Pb6S5Se(100) surface [#12], 12.8 Å slab
functional: RPBE
CBM depth below vacuum: 3.2 eV

hexagonal La2O2S
functional: SevenNet-l3i5+D3(BJ) (machine-learned potential)
E_f: -3.3 eV per atom
expt.: formation enthalpy -1724 kJ/mol, or -3.573 eV/atom (powder, average of compiled experimental values)

TaSTe [#160], atomically thin sheet, thickness of 2 layers
functional: PBE+D3(BJ)
theoretical band gap: 0.0 eV

ordered PtGe0.5Si0.5 [#11]
functional: DFT-PBE
mass density: 12.60 g/cm3
average nearest-neighbour interatomic distance: 2.459 Å
lattice parameter along the a axis: 5.741 Å
b-axis lattice constant: 3.673 Å
c-axis lattice parameter: 6.134 Å
conventional unit-cell parameter β: 90.34 degrees

WMoSe4 [C2/m], sheet, 2 layers
functional: DFT (LDA)
theoretical direct gap Eg,dir: 1.291 eV
expt.: bulk WMoSe4 (alloy, P63/mmc): smallest direct gap 1.56 eV (optical absorption at room temperature)

ZrSi5N8 [#82], neutral missing nitrogen atom (v_N) (next to 2 Si), supercell size: 28 atoms, reference: pure elements
functional: SevenNet-l3i5 (machine-learned potential)
E_f: 3.3 eV

Rh2As [Fm-3m], Sn substituting for As, 1 in 8
functional: DFT-r2SCAN
energy of substitution: 1.2 eV

Sr2CuNi3As4 [C222]
functional: DFT-PBE
cell volume per atom: 18 A^3/atom

BaSi, thin film exposing the (100) face, approximately 7 Å thick, with La on the outermost Ba sites
functional: r2SCAN+D4
WF: 3.5 eV

GaS [#166], atomically thin sheet, thickness of 3 layers
functional: HSE06@PBE
theoretical band gap: 2.6 eV
expt.: GaS (3-layer polytype, R-3m): band gap 2.55 eV (film, room-temperature photoluminescence)

Pt2Co3Ni3 [#12]
functional: MACE-MPA-0 (machine-learned potential)
cell volume per atom: 12 A^3/atom

L12 PtCu3
functional: EAM (force field)
B0: 163 GPa

InAl4 [I4/mmm], (110) surface, 8.5 Å film
functional: DFT-PBEsol
theoretical band gap: 0.0 eV

MgVF5 [#15]
functional: DFT (LDA)
net spin moment: 0.3 μB/atom

ordered Hf0.5Ti0.5S2 [#7], phosphorus replacing sulfur (P_S) (site 4 of 4), 1-in-16 replacement
functional: DFT-r2SCAN
theoretical energy separation between the highest filled and lowest empty states: 0.082 eV

β-Sn3N4
functional: DFT-PBEsol
cell volume per atom: 17 A^3/atom

hexagonal-diamond Ge [#194]
functional: PET-OMAD-S (machine-learned potential)
cell volume per atom: 23 A^3/atom
expt.: Ge (Fd-3m): volume 22.64 Å³/atom (298 K, diffraction)

Bi4Sb2Se9, sheet
functional: DFT-PBEsol
E_f: -0.3 eV per atom

InAs, aluminum replacing indium (Al_In), 1-in-16 replacement
functional: SevenNet-0 (machine-learned potential)
energy of substitution: -0.6 eV

Ga5AlP3As3 [Pm], Si substituting for As (site 2 of 3), 1 in 6
functional: r2SCAN+SOC
remark: doubtful: it includes the strain energy of another functional's geometry
energy of substitution: 1.9 eV

antiperovskite Rb3AuO [#221]
functional: HSE06@PBE
theoretical band gap: 1.4 eV

YGaAl2N4 [P3m1]
functional: DFT-PBE
lattice parameter along the a axis: 3.294 Å
c-axis lattice parameter: 10.81 Å

B2 PdAl [Pm-3m]
functional: LDA (VWN)
DOS near EF (about ±0.2 eV): 0.321 states/eV per atom
mean magnitude of the group velocity on the Fermi surface: 10.46 10⁵ m/s

wurtzite ZnS, neutral missing sulfur atom (v_S), biaxially strained by -1% in the (0001) plane, supercell of 36 atoms, zinc-rich
functional: DFT-PBE
E_f: 1.8 eV